First-principles data

Crystal & Space group & Case & experiment & Method & Remark & Result \\
\hline
AuAgEu$_{2}$As$_{2}$ & P$\bar{6}$m2 & - & - & PBEsol & - & mean atomic volume 22.4 Å^3/atom \\
tetragonal Co2SmP2 & I4/mmm, No. 139 & +0.8% uniaxial strain along [001] & - & SevenNet-0 (machine-learned potential) & - & strain energy 0.224 meV atom⁻¹; uniaxial stress (tension positive) 0.597 GPa \\
PbSn$_{3}$Ru$_{2}$ & Fmm2 & - & - & HSE06 & - & average DOS within approximately ±0.2 eV of the Fermi level 0.485 states/eV per atom; G$_{VRH}$ 66.16 GPa; E$_{VRH}$ 169.8 GPa; Poisson's ratio ν$_{H}$ in the Hill approximation 0.283; v$_{L}$ (polycrystal) 4.517 km/s; polycrystalline transverse sound velocity 2.485 km/s \\
SrCd6ZnAg3 & Amm2 & at 6 GPa & - & PBEsol & - & mean atomic volume 19.8 Å^3/atom \\
Ge2Si7C & Imm2 & +3% shear strain between [010] and [100] & - & GFN1-xTB (tight binding) & doubtful: the gap is so narrow that the bands may be crossed or inverted & calculated E$_{gap}$ 0.06 eV \\
BiSnCu$_{2}$ & P3m1 & - & - & MGGAC & - & average DOS within approximately ±0.4 eV of the Fermi level 0.361 states/eV per atom \\
Ru2As2TeSe & P-1 & - & - & r²SCAN+rVV10 & doubtful: it includes the strain energy of another functional's geometry & formation energy from the elements -0.50 eV per atom \\
Ti5Cu3Ru2 & P3m1 & on the lattice of Ti5Cu3Al2 & - & PBEsol & - & calculated E$_{gap}$ 0.00 eV \\
FeRh2S4 & P-1 & +2% uniaxial strain along [001] & - & HISS & - & magnetic moment per atom 0.00 μ_B/atom \\
GaZnCu$_{2}$Te$_{4}$ & Ama2 & - & - & MACE-MPA-0 (machine-learned potential) & - & B$_{0}$ 45 GPa \\
PtBa$_{4}$P & P2/m & - & - & PBEsol & - & average DOS within approximately ±0.2 eV of the Fermi level 0.677 states/eV per atom \\
SnCo & P2$_{1}$/c & - & SnCo (P6/mmm): band gap 0 eV (metallic, no gap) & PBEsol+DMFT & - & calculated E$_{gap}$ 0.00 eV \\
Na9PTe3 & Pm-3m & - & - & HLE17 & - & calculated E$_{gap}$ 1.24 eV \\
AlZnCu$_{4}$ & C2/m & - & - & PET-OMAD-S (machine-learned potential) & without LO-TO splitting & highest optical phonon frequency at Γ 312 cm-1 \\
Pt$_{3}$NiSe$_{4}$ & Fmmm & - & - & SevenNet-l3i5 (machine-learned potential) & - & mean atomic volume 21.3 Å^3/atom \\
K$_{4}$Cd$_{4}$As$_{2}$BiSb & I4mm & -3.6% biaxial strain parallel to (110) & - & PBEsol & - & strain energy 14.89 meV atom⁻¹; average in-plane stress (σ$_{xx}$ + σ$_{yy}$)/2 (tensile > 0) -2.361 GPa \\
VCdF$_{6}$ & Fm$\bar{3}$m & AFM stacking of FM (001) layers & - & LDA+U & doubtful: it includes the strain energy of another functional's geometry & relative energy vs. FM start -736.2 meV per V atom \\
C$_{4}$H$_{6}$N$_{4}$O$_{3}$S$_{2}$ & P$\bar{1}$ & pressure: 2 GPa & - & HSE06+D3 & doubtful & harmonic average of the effective mass of holes over crystal directions 5.821 m0 \\
orthorhombic Al$_{6}$Mn & - & shear strain of +3.6% between the [001] and [100] directions & - & r²SCAN & - & mean nearest-neighbour distance 2.470 angstrom; minimum first-shell distance around Mn 2.413 angstrom; longest Mn–X distance (X = first-shell neighbor) 2.612 angstrom \\
RhCa$_{2}$ & I4/mmm & - & - & PET-OMat-S (machine-learned potential) & - & mean atomic volume 27.4 Å^3/atom \\
CS$_{2}$ & Pbcn & - & - & LDA & - & calculated direct band gap 2.469 eV \\
CuIrMoW & Pmm2 & uniaxially strained by +1% along [010] & - & r²SCAN & - & average DOS within approximately ±0.2 eV of the Fermi level 0.640 states/eV per atom; average Fermi velocity 4.271 10⁵ m/s; strain energy 1.903 meV atom⁻¹; uniaxial stress (tension positive) 4.238 GPa \\
PtS$_{2}$ & R$\bar{3}$m & pressure: 2 GPa & PtS2 (P-3m1) at ambient pressure: volume 18.26 Å³/atom (diffraction) & r²SCAN+D3(BJ) & - & mean atomic volume 20.8 Å^3/atom \\
Al$_{2}$Ga$_{3}$N$_{3}$As$_{2}$ & Cm & - & - & SevenNet-l3i5 (machine-learned potential) & - & mean atomic volume 15.2 Å^3/atom \\
MoTi$_{2}$N$_{3}$ & Immm & pressure: 3 GPa & - & AM05 & - & average DOS within approximately ±0.2 eV of the Fermi level 0.445 states/eV per atom \\
GaMn$_{2}$AgTe$_{4}$ & I$\bar{4}$2m & - & - & r²SCAN & not the ground state & magnetic moment per atom 1.25 μ_B/atom \\
Rh$_{2}$YMgSi$_{2}$ & P$\bar{3}$m1 & - & - & WC & - & average DOS within approximately ±0.2 eV of the Fermi level 0.429 states/eV per atom \\
Ti$_{5}$ScN$_{6}$ & C2/m & pressure: 2 GPa & - & r²SCAN & - & mean atomic volume 9.7 Å^3/atom \\
Cd5MgSTe5 & Pmm2 & - & - & HSE06 & - & calculated E$_{gap}$ 1.69 eV \\
ZrGeSeTe$_{3}$ & Cmc2$_{1}$ & - & - & LDA & doubtful: it includes the strain energy of another functional's geometry & formation energy from the elements -0.61 eV per atom \\
Ga2SbP & Pmc21 & on the lattice of Ga2AsP & - & GAM & - & B$_{0}$ 93 GPa \\
ordered Mg$_{0.4}$Hg$_{0.6}$S$_{0.8}$Se$_{0.2}$ & Imm2 & - & - & r²SCAN & - & calculated direct band gap 0.943 eV \\